{"compound": "half-Heusler AlLiSi", "method": "PBEsol+D3", "calculated bandgap [eV]": 0.00}
{"compound": "rhombohedral zinc germanium dinitride (ZnGeN2)", "space_group": "R-3m", "method": "GLLB-SC", "calculated bandgap [eV]": 1.80, "experiment": "ZnGeN2 (orthorhombic, Pna21): band gap = 3.3 eV"}
{"compound": "tetragonal CdHgTe2 (cadmium mercury telluride)", "space_group": "P-4m2", "method": "DFT (LDA)", "calculated bandgap [eV]": 0.00}
{"compound": "hexagonal MoVN2 (molybdenum vanadium nitride)", "space_group": "P-6m2", "system": "keeping the NbVN2 lattice", "method": "DFT (r2SCAN)", "calculated bandgap [eV]": 0.00}
{"compound": "trigonal ScGaAlN3 (scandium gallium aluminum nitride)", "space_group": "P3m1", "method": "DFT (PBE)", "calculated bandgap [eV]": 1.38}
{"compound": "cubic disodium selenide (Na2Se)", "space_group": "Fm-3m", "system": "keeping the Na2S lattice", "method": "DFT (r2SCAN)", "calculated bandgap [eV]": 3.13}
{"compound": "Ni2Al3", "space_group": "P-3m1", "system": "on the lattice of Pt2Al3", "method": "DFT (PBEsol)", "calculated bandgap [eV]": 0.00}
{"compound": "2H-stannic sulfide", "space_group": "P-3m1", "system": "(0001) biaxial strain, ε = -1%", "method": "GW (G0W0 from LDA)", "calculated bandgap [eV]": 2.13, "experiment": "unstrained SnS2 (P-3m1): band gap = 2.29 eV (300 K, piezoreflectance)"}
{"compound": "orthorhombic OsB2", "space_group": "Pmmn", "system": "+2.4% biaxial strain in the (010) plane", "method": "DFT (PBE)", "calculated bandgap [eV]": 0.00, "experiment": "unstrained OsB2 (Pmmn): band gap = 0 eV (a metal, no gap)"}
{"compound": "CuAu-ordered AlGaN2", "space_group": "P-4m2", "system": "(001) biaxial strain, ε = -0.5%", "method": "DFT (PBEsol)", "calculated bandgap [eV]": 2.79}
{"compound": "trigonal Ta2VMoC2 (tantalum vanadium molybdenum carbide)", "space_group": "P3m1", "method": "DFT (r2SCAN)", "calculated bandgap [eV]": 0.00}
{"compound": "cubic Y-Zn compound YZn", "space_group": "Pm-3m", "system": "keeping the YCd lattice", "method": "BLYP", "calculated bandgap [eV]": 0.00, "experiment": "unstrained YZn (Pm-3m): band gap = 0 eV (a metal, no gap)"}